Computed values

When Al9Sc2Mg (P4/mmm, No. 123) is calculated with DFT-HSE06, the DOS within ~0.4 eV of E_F is 0.317 states/eV per atom.
When LaPd8Cu4 (C2/m) is calculated with r²SCAN+SOC, the DOS within ~0.4 eV of E_F is 0.672 states/eV per atom.
When a P-for-N substitution in CaSr4B3N6 (Im-3m, No. 229) (1 in every 12 substituted) is calculated with r²SCAN+D4, the DOS within ~0.4 eV of E_F is 0.288 states/eV per atom.
We ran optPBE-vdW on BiIn2Ni8 (P4/mmm, No. 123) and found that its DOS within ~0.4 eV of E_F is 1.010 states/eV per atom.
When ScRh2CoB (P4/mmm) is calculated with DFT-r2SCAN, the DOS within ~0.4 eV of E_F is 0.294 states/eV per atom, the spin polarisation in the vicinity of the Fermi level is -65.93 % and the largest atomic spin magnetic moment is 1.198 μB.
When a neutral Hf vacancy (site 2 of 4) in NbHf4C2N3 (Cm, No. 8) (30-site supercell) is calculated with DFT-r2SCAN, the DOS within ~0.4 eV of E_F is 0.224 states/eV per atom.
We ran DFT-HSE06 on TiZrTe4 (P2/m, No. 10) and found that its DOS within ~0.4 eV of E_F is 0.255 states/eV per atom.
When Rh4Fe (I4/mmm, No. 139) is calculated with DFT (LDA) (remark: not the ground state), the DOS within ~0.4 eV of E_F is 1.424 states/eV per atom, the spin polarisation in the vicinity of the Fermi level is 3.21 % and the largest atomic spin magnetic moment is 2.356 μB.
We ran TM on Ba5Sr5Mg2 (C2/m) and found that its DOS within ~0.4 eV of E_F is 1.465 states/eV per atom.
We ran DFT-HSE06 on P substituting for N (site 1 of 3) in Hf6CN5 (R-3) (1 in 20) and found that its DOS within ~0.4 eV of E_F is 0.170 states/eV per atom.
We ran HSEsol on AuPd2Si4 (R-3m, No. 166) and found that its DOS within ~0.4 eV of E_F is 0.267 states/eV per atom.
We ran optB88-vdW on IrMo3 (Pm-3n, No. 223) and found that its DOS within ~0.4 eV of E_F is 1.095 states/eV per atom.
When Sn3In3Ir4 (P2/m, No. 10) is calculated with DFT-r2SCAN, the DOS within ~0.4 eV of E_F is 0.343 states/eV per atom.
When AlCo3Rh3Ta (Amm2, No. 38) is calculated with DFT-PBEsol, the DOS within ~0.4 eV of E_F is 1.160 states/eV per atom.
We ran rSCAN on a N-for-C substitution in In2Ti4CO (P-3m1, No. 164) (1 in every 4 substituted) and found that its DOS within ~0.4 eV of E_F is 0.552 states/eV per atom.
When IrZrP (P31m, No. 157) is calculated with optB88-vdW, the DOS within ~0.4 eV of E_F is 0.572 states/eV per atom.
We ran DFT-PBEsol on the neutral As self-interstitial in AuAsTe (P-1, No. 2) (30-site supercell) and found that its DOS within ~0.4 eV of E_F is 0.362 states/eV per atom.
We ran DFT-PBEsol on a neutral Te-on-Sb antisite (site 1 of 2) in Ba8Sb5Te (I-4, No. 82) (28-site supercell) (remark: doubtful: the average over energy may be far from the value at the Fermi level itself, and can even change the other way) and found that its DOS within ~0.4 eV of E_F is 0.575 states/eV per atom.
Experimentally, CoFe0.5Al0.5 (Pm-3m) has an ordered moment of 2.68 μB (film, 10 nm, for Fe, 300 K, XMCD sum rules). When AlFeCo2 (Fm-3m, No. 225) is calculated with DFT (LDA), the DOS within ~0.4 eV of E_F is 0.681 states/eV per atom, the spin polarisation in the vicinity of the Fermi level is -33.56 % and the largest atomic spin magnetic moment is 2.622 μB.
When a neutral Ni vacancy in AlNiCoNb (F-43m, No. 216) (32-site supercell) is calculated with TM, the DOS within ~0.4 eV of E_F is 0.730 states/eV per atom, the spin polarisation in the vicinity of the Fermi level is -32.41 %, the total magnetization of the cell is 9.68 μB and the largest atomic spin magnetic moment is 1.077 μB.
We ran DFT-r2SCAN on Pd substituting for Ru (site 1 of 2) in Ru3Rh2CoAl6 (C2/m) (1 in 6) and found that its DOS within ~0.4 eV of E_F is 0.245 states/eV per atom.
We ran DFT (LDA) on a neutral B interstitial in V15Al (Pm-3m) (32-atom cell) and found that its DOS within ~0.4 eV of E_F is 1.273 states/eV per atom.
When a neutral C vacancy (site 2 of 3) in Si5C3 (P3m1, No. 156) (32-site supercell) is calculated with DFT-HSE06, the DOS within ~0.4 eV of E_F is 0.083 states/eV per atom.
We ran DFT-r2SCAN on a W-for-Hf substitution in PtMoHf2 (P4/mmm, No. 123) (1 in every 16 substituted) and found that its DOS within ~0.4 eV of E_F is 0.601 states/eV per atom.
When Zr4NiGe (I422) is calculated with r²SCAN+SOC, the DOS within ~0.4 eV of E_F is 1.055 states/eV per atom.
We ran rVV10 on a neutral Te vacancy (next to 6 Te) in SbTe5 (P2/m) (48-atom cell) and found that its DOS within ~0.4 eV of E_F is 0.477 states/eV per atom.
When Sc6PTe3Se2 (C2/m, No. 12) is calculated with DFT-r2SCAN, the DOS within ~0.4 eV of E_F is 0.454 states/eV per atom.
When a Ge-for-Mn substitution in AlMn (Pm-3m, No. 221) (1 in every 16 substituted) is calculated with DFT-PBEsol, the DOS within ~0.4 eV of E_F is 0.984 states/eV per atom, the spin polarisation in the vicinity of the Fermi level is -67.08 %, the total magnetization of the cell is 26.14 μB and the largest atomic spin magnetic moment is 2.311 μB.
When the neutral Cr self-interstitial in CrMgF6 (P312, No. 149) (24-site supercell) is calculated with DFT-PBEsol, the DOS within ~0.4 eV of E_F is 0.053 states/eV per atom, the spin polarisation in the vicinity of the Fermi level is 99.71 %, the total magnetization of the cell is 12 μB and the largest atomic spin magnetic moment is 2.582 μB.
When a neutral O interstitial in Pt2Pd9Ag (P4/mmm) (24-atom cell) is calculated with DFT-HSE06, the DOS within ~0.4 eV of E_F is 0.905 states/eV per atom.
We ran DFT-PBEsol on T′-phase CuLa2O4 and found that its DOS within ~0.4 eV of E_F is 0.265 states/eV per atom.
When a Bi-for-Sc substitution (8-fold site) in Sc5Si3 (P63/mcm, No. 193) (5% Bi doping) is calculated with HSE12s, the DOS within ~0.4 eV of E_F is 0.469 states/eV per atom.